| formula | space group | case | lab value | theory | remark | result |
|---|---|---|---|---|---|---|
| cubic K3Bi | - | - | - | PET-OMat-S (machine-learned potential) | - | polycrystalline shear modulus in the Voigt-Reuss-Hill approximation 5.91 GPa; polycrystalline Young's modulus (Hill) 15.20 GPa; elastic modulus C11 14.76 GPa; elastic modulus C12 10.29 GPa; elastic modulus C44 11.08 GPa; isotropic Poisson ratio (VRH) 0.285 |
| ScNbNi2 intermetallic | Pm | - | - | MACE-MPA-0 (machine-learned potential) | - | polycrystalline shear modulus in the Voigt-Reuss-Hill approximation 30.71 GPa; polycrystalline Young's modulus (Hill) 85.53 GPa; isotropic Poisson ratio (VRH) 0.393; longitudinal sound velocity vl (polycrystalline) 5.022 km s⁻¹; transverse sound velocity vt of the polycrystalline aggregate 2.113 km s⁻¹; elastic-constant Debye temperature TD 285.9 K |
| IrWO5 (iridium tungsten oxide) | Amm2 | - | - | SevenNet-l3i5 (machine-learned potential) | - | polycrystalline shear modulus in the Voigt-Reuss-Hill approximation 64.43 GPa; polycrystalline Young's modulus (Hill) 173.8 GPa; isotropic Poisson ratio (VRH) 0.349; longitudinal sound velocity vl (polycrystalline) 5.882 km s⁻¹; transverse sound velocity vt of the polycrystalline aggregate 2.833 km s⁻¹; elastic-constant Debye temperature TD 398.5 K |
| WMoSe6 (tungsten molybdenum selenide) | P4/mmm | - | - | PET-OMAD-S (machine-learned potential) | - | polycrystalline shear modulus in the Voigt-Reuss-Hill approximation 25.07 GPa; polycrystalline Young's modulus (Hill) 68.15 GPa; elastic modulus C11 176.4 GPa; elastic modulus C12 33.14 GPa; elastic modulus C13 33.23 GPa; elastic modulus C33 173.4 GPa |
| Hf2VN3 (hafnium vanadium nitride) | I4/mmm | - | - | PET-OMat-S (machine-learned potential) | - | polycrystalline shear modulus in the Voigt-Reuss-Hill approximation 129.9 GPa; polycrystalline Young's modulus (Hill) 331.4 GPa; elastic modulus C11 447.9 GPa; elastic modulus C12 207.8 GPa; elastic modulus C13 108.8 GPa; elastic modulus C33 475.2 GPa |
| Cu | Fm-3m | - | shear modulus = 47 GPa (298 K), Young's modulus = 124 GPa (wire), C11 = 168 GPa (single crystal, 300 K), C12 = 121.4 GPa (A1, single crystal, 298 K, adiabatic), C44 = 75 GPa (single crystal, 300 K), Poisson's ratio = 0.35 (annealed) | MACE-MPA-0 (machine-learned potential) | - | polycrystalline shear modulus in the Voigt-Reuss-Hill approximation 45.76 GPa; polycrystalline Young's modulus (Hill) 122.9 GPa; elastic modulus C11 157.6 GPa; elastic modulus C12 117.4 GPa; elastic modulus C44 78.58 GPa; isotropic Poisson ratio (VRH) 0.343 |
| HfSn3S7Se | P3m1 | - | - | SevenNet-0+D3(BJ) (machine-learned potential) | - | polycrystalline shear modulus in the Voigt-Reuss-Hill approximation 18.55 GPa; polycrystalline Young's modulus (Hill) 46.77 GPa; elastic modulus C11 112.3 GPa; elastic modulus C12 38.01 GPa; elastic modulus C13 12.94 GPa; elastic modulus C33 25.32 GPa |
| Mo4Nb2N3 | C2/m | - | - | MACE-MPA-0 (machine-learned potential) | - | polycrystalline shear modulus in the Voigt-Reuss-Hill approximation 69.89 GPa; polycrystalline Young's modulus (Hill) 193.0 GPa; isotropic Poisson ratio (VRH) 0.381; longitudinal sound velocity vl (polycrystalline) 6.400 km s⁻¹; transverse sound velocity vt of the polycrystalline aggregate 2.807 km s⁻¹; elastic-constant Debye temperature TD 404.2 K |
| Zn2GaIn3O8 (zinc gallium indium oxide) | R-3m | - | - | MACE-MPA-0 (machine-learned potential) | - | polycrystalline shear modulus in the Voigt-Reuss-Hill approximation 59.02 GPa; polycrystalline Young's modulus (Hill) 155.0 GPa; elastic modulus C11 222.0 GPa; elastic modulus C12 98.86 GPa; elastic modulus C13 91.42 GPa; elastic modulus C33 239.6 GPa |
| Al3PAs2 | P3m1 | - | - | PET-OMAD-S (machine-learned potential) | - | polycrystalline shear modulus in the Voigt-Reuss-Hill approximation 37.15 GPa; polycrystalline Young's modulus (Hill) 95.12 GPa; elastic modulus C11 130.0 GPa; elastic modulus C12 48.07 GPa; elastic modulus C13 38.72 GPa; elastic modulus C33 138.2 GPa |
| Se | P3121 | - | shear modulus = 9.2 GPa (trigonal, isotropic value for single-crystal data), Young's modulus = 24 GPa, C11 = 18.7 GPa (hexagonal, single crystal, 300 K), C12 = 7.1 GPa (hexagonal, single crystal, 300 K), C13 = 20.2 GPa (at room temperature, on a single crystal), C33 = 83.6 GPa (single crystal) | PET-MAD-S 1.6+D3(BJ) (machine-learned potential) | doubtful: it relaxed to a cell whose proportions differ from the given one's by over 8% | polycrystalline shear modulus in the Voigt-Reuss-Hill approximation 7.96 GPa; polycrystalline Young's modulus (Hill) 19.82 GPa; elastic modulus C11 14.83 GPa; elastic modulus C12 4.73 GPa; elastic modulus C13 9.09 GPa; elastic modulus C33 69.64 GPa |
| cubic SrSnO3 | Pm-3m | - | - | CHGNet 0.3.0 (machine-learned potential) | - | polycrystalline shear modulus in the Voigt-Reuss-Hill approximation 68.88 GPa; polycrystalline Young's modulus (Hill) 180.5 GPa; elastic modulus C11 279.6 GPa; elastic modulus C12 97.88 GPa; elastic modulus C44 57.15 GPa; isotropic Poisson ratio (VRH) 0.310 |
| Sr2LaTaO6 | R-3 | - | - | PBEsol | - | polycrystalline shear modulus in the Voigt-Reuss-Hill approximation 44.86 GPa; polycrystalline Young's modulus (Hill) 120.6 GPa; elastic modulus C11 236.6 GPa; elastic modulus C12 116.7 GPa; elastic modulus C13 73.12 GPa |
| Mg2CdZn3O6 (magnesium cadmium zinc oxide) | Cm | - | - | MACE-MPA-0+D3(BJ) (machine-learned potential) | - | polycrystalline shear modulus in the Voigt-Reuss-Hill approximation 34.19 GPa; polycrystalline Young's modulus (Hill) 93.80 GPa; isotropic Poisson ratio (VRH) 0.372; longitudinal sound velocity vl (polycrystalline) 5.821 km s⁻¹; transverse sound velocity vt of the polycrystalline aggregate 2.631 km s⁻¹; elastic-constant Debye temperature TD 378.6 K |
| In4P3As | P3m1 | - | - | GFN1-xTB (tight binding) | - | polycrystalline shear modulus in the Voigt-Reuss-Hill approximation 21.75 GPa; polycrystalline Young's modulus (Hill) 58.57 GPa; elastic modulus C11 93.89 GPa; elastic modulus C12 50.84 GPa; elastic modulus C13 41.72 GPa; elastic modulus C33 118.0 GPa |
| Ca2SnTiO6 (calcium tin titanium oxide) | Pmm2 | - | - | rigid-ion Morse (force field) | doubtful | polycrystalline shear modulus in the Voigt-Reuss-Hill approximation 99.30 GPa; polycrystalline Young's modulus (Hill) 248.5 GPa; isotropic Poisson ratio (VRH) 0.251; longitudinal sound velocity vl (polycrystalline) 8.003 km s⁻¹; transverse sound velocity vt of the polycrystalline aggregate 4.612 km s⁻¹; elastic-constant Debye temperature TD 662.4 K |
| GaN (gallium nitride) | - | - | shear modulus = 118 GPa, Young's modulus = 295 GPa (nanoindentation), C11 = 390 GPa (wurtzite, single crystal, bulk), C12 = 145 GPa (298 K), C13 = 110 GPa (wurtzite, 298 K), C33 = 398 GPa (wurtzite, single crystal, bulk) | PW91 | - | polycrystalline shear modulus in the Voigt-Reuss-Hill approximation 99.60 GPa; polycrystalline Young's modulus (Hill) 253.5 GPa; elastic modulus C11 330.9 GPa; elastic modulus C12 130.8 GPa; elastic modulus C13 96.92 GPa; elastic modulus C33 361.0 GPa |
| Sr3Ta2SnO9 | P4/mmm | - | - | MACE-MPA-0 (machine-learned potential) | - | polycrystalline shear modulus in the Voigt-Reuss-Hill approximation 72.77 GPa; polycrystalline Young's modulus (Hill) 186.1 GPa; elastic modulus C11 287.2 GPa; elastic modulus C12 65.39 GPa; elastic modulus C13 70.87 GPa; elastic modulus C33 271.7 GPa |
| GeO2 | Pa-3 | on the lattice of RuO2 | unstrained GeO2 (amorphous, glass): Young's modulus = 43.3 GPa; unstrained GeO2 (rutile structure, P42/mnm): shear modulus = 150.8 GPa (298 K, isotropic average) | LDA | - | polycrystalline shear modulus in the Voigt-Reuss-Hill approximation 133.1 GPa; polycrystalline Young's modulus (Hill) 325.6 GPa; elastic modulus C11 368.0 GPa; elastic modulus C12 110.2 GPa; elastic modulus C44 135.9 GPa |
| NbZr3O8 (niobium zirconium oxide) | I4/mmm | - | - | PBE | - | polycrystalline shear modulus in the Voigt-Reuss-Hill approximation 99.35 GPa; polycrystalline Young's modulus (Hill) 262.1 GPa; elastic modulus C11 493.6 GPa; elastic modulus C12 118.0 GPa; elastic modulus C13 114.0 GPa; elastic modulus C33 495.8 GPa |
| Sn2InN (tin indium nitride) | P63/mmc | - | - | MACE-MPA-0 (machine-learned potential) | - | polycrystalline shear modulus in the Voigt-Reuss-Hill approximation 11.94 GPa; polycrystalline Young's modulus (Hill) 32.97 GPa; elastic modulus C11 70.93 GPa; elastic modulus C12 45.01 GPa; elastic modulus C13 28.07 GPa; elastic modulus C33 71.99 GPa |
| B3 AgBr | - | - | AgBr (Fm-3m): Young's modulus = 24.7 GPa; AgBr (rock salt, Fm-3m): shear modulus = 8.78 GPa (single crystal, 300 K, Hill average of measured single-crystal constants, ultrasonic pulse) | PBEsol | - | polycrystalline shear modulus in the Voigt-Reuss-Hill approximation 3.95 GPa; polycrystalline Young's modulus (Hill) 11.45 GPa; elastic modulus C11 39.22 GPa; elastic modulus C12 35.50 GPa; elastic modulus C44 6.51 GPa |
| Ru2NiCo intermetallic | R-3m | - | - | PET-OMat-S (machine-learned potential) | - | polycrystalline shear modulus in the Voigt-Reuss-Hill approximation 126.6 GPa; polycrystalline Young's modulus (Hill) 319.6 GPa; elastic modulus C11 419.8 GPa; elastic modulus C12 153.4 GPa; elastic modulus C13 108.5 GPa; elastic modulus C33 435.3 GPa |
| TiTa2CN2 | P-6m2 | - | - | PET-OMat-S (machine-learned potential) | - | polycrystalline shear modulus in the Voigt-Reuss-Hill approximation 173.3 GPa; polycrystalline Young's modulus (Hill) 431.9 GPa; elastic modulus C11 518.3 GPa; elastic modulus C12 144.2 GPa; elastic modulus C13 136.7 GPa; elastic modulus C33 698.4 GPa |